DFT results

MnPt5Ga4 in P4/mmm by HSE06 hybrid DFT → magnetic moment 0.5 μB per atom
tetragonal Zn4PdPt5 in P4/mmm, #123 by MACE-MPA-0 (machine-learned potential) → bulk modulus 179 GPa
monoclinic SnSm4PTe2 in P2/m, #10, on the lattice of La4SnPTe2 by DFT (PBEsol) → mean distance to the nearest neighbour 3.082 Å, mean distance from the Sm site to its 6 nearest neighbours 3.166 Å
monoclinic SnRhTe in P21/c, #14, +1.5% biaxial strain in the (010) plane by r²SCANh → computed band gap 0.7 eV
orthorhombic Co2VTa3 in Fmm2, #42, +0.5% uniaxial strain along [001] by r2SCAN meta-GGA → longest distance from Co to its first shell of neighbours 2.577 Å, mean transverse strain -0.197 %
monoclinic Ga2In2BAs5 in Cm, #8 by OFR2 → computed smallest direct gap 0.222 eV
tetragonal Co2ZrEr in P4/mmm, #123 by MACE-MPA-0 (machine-learned potential) → formation energy -0.3 eV per atom
monoclinic Te2SeSO8 in Cm, #8, -0.5% uniaxial strain along [010] by TASK → computed smallest direct gap 4.236 eV
orthorhombic Sn3Au12Sb in Fmm2, #42 by DFT (PBEsol) → density 15.91 g/cm³, mean distance to the nearest neighbour 2.915 Å, lattice constant a 9.837 Å, lattice constant b 11.78 Å, lattice constant c 10.23 Å, mean distance from the Au site to its 12 nearest neighbours 2.969 Å
BeCdSnO4 in I-4 by SevenNet-0+D3(BJ) (machine-learned potential) → volume 14 Å³ per atom
cubic Co4IrTa in F-43m, #216, -0.75% biaxial strain in the (001) plane by r2SCAN meta-GGA → density of states within about 0.2 eV of the Fermi level 0.928 states/eV per atom, spin polarisation near the Fermi level -55.90 %, largest spin moment on one atom 1.917 μB
rhombohedral In2YKI6 in R3, #146 by r2SCAN meta-GGA → formation energy -1.3 eV per atom
Y2Ru2O7 in Fd-3m, -1.5% uniaxial strain along [001], other dimensions held by PET-OMat-S (machine-learned potential) → energy relative to the unstrained cell 2.594 meV/atom, uniaxial stress, positive in tension -4.657 GPa
trigonal ordered ZrS0.2Se1.8 in P3m1, #156, -1% biaxial strain in the (0001) plane by HSE06+D3 → computed band gap 0.8 eV
orthorhombic Ga7Y3 in Cmmm, #65 by r2SCAN meta-GGA → density 6.221 g/cm³, mean distance to the nearest neighbour 2.930 Å, lattice constant a 4.253 Å, lattice constant b 21.98 Å, lattice constant c 4.311 Å, mean distance from the Ga site to its first shell of neighbours 2.990 Å
CdIn2SiO6 in R3, +4.5% uniaxial strain along [0001], other dimensions held by DFT (PBEsol) (remark: doubtful) → hole mass (harmonic mean over directions) 2.344 m_e
hexagonal Pb3Au2 in P63/mmc, #194, +0.5% biaxial strain in the (0001) plane by vdW-DF → density of states within about 0.2 eV of the Fermi level 0.546 states/eV per atom, energy relative to the unstrained cell 0.524 meV/atom, mean in-plane stress, positive in tension 0.220 GPa
tetragonal BiAgTe2 in I-42d, #122 by HSE06 hybrid DFT → volume 39 Å³ per atom; vs experiment: BiAgTe2 (P-3m1): volume 29.89 Å³/atom (diffraction)
monoclinic C10H10Br4N2Pt in C2/m, #12 by evGW0@r²SCAN → computed smallest direct gap 2.872 eV
ZrSe2O6 in P-3m1, -3% biaxial strain in the (0001) plane by r²SCAN+D3(BJ) (remark: doubtful) → hole mass (harmonic mean over directions) 1.831 m_e
trigonal PbGeSeO6 in P312, #149 by HSE06 hybrid DFT → computed band gap 3.4 eV
orthorhombic BiPbCdSb in I212121, #24 by r2SCAN meta-GGA → density of states within about 0.2 eV of the Fermi level 0.117 states/eV per atom
tetragonal RaLi2SiSe4 in I-42m, #121 by sX-LDA → volume 25 Å³ per atom
tetragonal Pd2Co3Fe3 in P4mm, #99, at 12 GPa by DFT (PBEsol) → change in volume -4.904 %
tetragonal Al4Nb2Gd in I4/mmm, #139 by r2SCAN meta-GGA → density of states within about 0.2 eV of the Fermi level 0.576 states/eV per atom, spin polarisation near the Fermi level -18.65 %, largest spin moment on one atom 6.890 μB
monoclinic InSc6YN8 in C2/m, #12, +3% biaxial strain in the (001) plane, other dimensions held by r2SCAN meta-GGA (remark: doubtful: two programs disagree under PBEsol) → energy relative to the unstrained cell 29.46 meV/atom
monoclinic Al2InP2Sb in Cm, #8 by r²SCAN+SOC (remark: doubtful) → electron effective mass 0.35 electron masses
B19 MoRh in Pmma, +2% biaxial strain in the (100) plane by r2SCAN meta-GGA → volume 15 Å³ per atom
trigonal CdGeAl2O5 in P3m1, #156 by HSE06 hybrid DFT → computed band gap 2.3 eV
hexagonal Ni3TiGe2 in P63/mmc, #194, -0.8% uniaxial strain along [0001] by DFT-LDA → density of states within about 0.4 eV of the Fermi level 0.708 states/eV per atom
Rb2MoOCl5 in I4mm, +2% biaxial strain in the (110) plane, other dimensions held by DFT (PBEsol) (remark: doubtful) → hole mass (harmonic mean over directions) 2.237 m_e
Sr2IrNi in R3m by DFT-LDA (remark: doubtful: it includes the strain energy of another functional's geometry) → formation energy -0.1 eV per atom